Calculated properties

InGaZnO4 (space group R3m), (11-20) surface plane, t_film = 8.4 Å; r²SCAN (remark: doubtful: the cell's symmetry or starting geometry may have kept it from a lower structure); specific surface energy 1.2 J/m^2
MgZnW2O8 (space group P2), N substituting for O (site 3 of 4), 1 in 16; PBE; net spin magnetisation per cell 0.999 μB; largest on-site spin moment 0.460 μB
SrZrO3 (space group Pnma), (0 0 1) surface plane, t_film = 11.5 Å; r²SCAN; specific surface energy 1.3 J/m^2
LaNiBN (space group P4/nmm), (1 0 0) surface plane, t_film = 3.8 Å; PBEsol; vacuum work function 2.3 eV
wurtzite LiBr, point defect V_Li⁰, supercell size: 36 atoms; PBE0; calculated energy gap between occupied and unoccupied states 0.000 eV; net spin magnetisation per cell 1 μB; largest on-site spin moment 0.202 μB
MgCdTe2 (space group I-42d); PBE0@PBE; calculated lowest direct band-gap energy E_dir 3.010 eV
Zn2SSe (space group P3m1), (11-20) surface plane, t_film = 7.8 Å; LDA; valence band maximum below the vacuum level 6.2 eV
ZrTe (space group P-6m2); PBE; lattice constant a 3.795 angstrom; lattice constant c 3.889 angstrom; volumetric mass density 7.492 g/cm^3; avg. NN distance r_NN 2.929 angstrom; average bond length from Te to its 6 closest atoms 2.929 angstrom; vs experimental value: a = 3.763, c = 3.862 Å (diffraction)
Cd2PI (space group P3m1), (11-20) surface, 8.7 Å film; PET-MAD-S 1.6 (machine-learned potential); specific surface energy 0.3 J/m^2
TiMo2RuN2 (space group Imm2), (1 0 0) surface plane, t_film = 8.3 Å; PBE (remark: doubtful: it includes the strain energy of another functional's geometry); specific surface energy 1.6 J/m^2
Hf2SnSiO8 (space group I-4m2), point defect V_Si⁰, supercell size: 48 atoms; PBE; mean outward NN displacement Δr around the defect 0.375 angstrom; maximum host-atom displacement 0.468 angstrom
CGeSi4 (space group Imm2); PBE (remark: doubtful: it includes the strain energy of another functional's geometry); E_form 0.3 eV atom⁻¹
ScYAlN3 (space group P3m1), (11-20) surface plane, t_film = 4.7 Å; LDA; electron affinity 3.1 eV
CoCuSn2 (space group P-3m1), (10-10) surface plane, t_film = 13.8 Å; PBEsol; calculated energy band gap 0.0 eV
SiGe3P4Br4 (space group C2); rev-vdW-DF2; atomic volume 28 Å³/atom
ScInN2 (space group R-3m), (10-10) surface plane, t_film = 4.7 Å; WC; vacuum work function 3.5 eV
B2 MnZn, point defect Cd_Zn, 1 in every 16 substituted; PBE; density of states within about 0.4 eV of the Fermi energy 0.605 states/eV per atom; net spin magnetisation per cell 0.000 μB; largest on-site spin moment 3.360 μB
VAg3 (space group Pm-3m); LDA; density of states within about 0.2 eV of the Fermi energy 0.740 states/eV per atom; average v_F 3.311 10⁵ m/s; spin polarisation near the Fermi level 38.37 %; largest on-site spin moment 2.814 μB
SnGe2SeTe2 (space group Cm); PBEsol; compression modulus 42 GPa
Co4NiSi10 (space group C2/m); PBE; lattice constant a 6.563 angstrom; unit cell dimension b 3.795 angstrom; lattice constant c 15.69 angstrom
Si, (1 1 1) surface plane, 6.3-Å-thick slab passivated with hydrogen; rSCAN; valence band maximum below the vacuum level 5.1 eV
Cd2ZnS2Se (space group Imm2), (0 1 0) surface plane, t_film = 18.2 Å; Stillinger-Weber (force field); specific surface energy 0.9 J/m^2
CaMg, film, in (11-20) orientation,, around 7 Å thick, {110} surface in the parent cubic setting, substitutional Sr on the outermost Ca sites; LDA; calculated energy band gap 0.0 eV
Bi3SbSe3Te3, Ti substituting for Bi (site 1 of 3) in a sheet, 1 in 6; PBEsol; substitution energy -1.1 eV
Al3InP2AsSb (space group Pmm2); PBEsol; volumetric mass density 3.893 g/cm^3; avg. NN distance r_NN 2.452 angstrom; lattice constant a 4.085 angstrom; unit cell dimension b 8.192 angstrom; lattice constant c 5.792 angstrom; average bond length from In to its 4 closest atoms 2.590 angstrom
beta-tin-type InSb (space group I-4m2), (1 0 0) surface plane, t_film = 5.8 Å; PBEsol+D3(BJ); density of states within about 0.2 eV of the Fermi energy 0.414 states/eV per atom
Ga2AlN3 (space group I-4m2), point defect V_Al⁰, supercell size: 30 atoms; PBE; net spin magnetisation per cell 3 μB; largest on-site spin moment 0.222 μB
Bi2Sb2Se3STe2 (space group Pm); PBE+D3(BJ); atomic volume 28 Å³/atom
Ge9Sn (space group R3m), neutral Ge vacancy (site 4 of 9), 30-atom cell; PBEsol; density of states within about 0.4 eV of the Fermi energy 0.238 states/eV per atom
TaS2 (space group R-3m), atomically thin sheet, N = 2 layers; r2SCAN+rVV10; cleaving energy 0.4 J/m^2
NbTaV2O8 (space group Pm); PBEsol; net spin moment 0.3 Bohr magnetons per atom
Al4Ga2Se5S, atomically thin sheet; PBE0@PBE; valence band maximum below the vacuum level 6.8 eV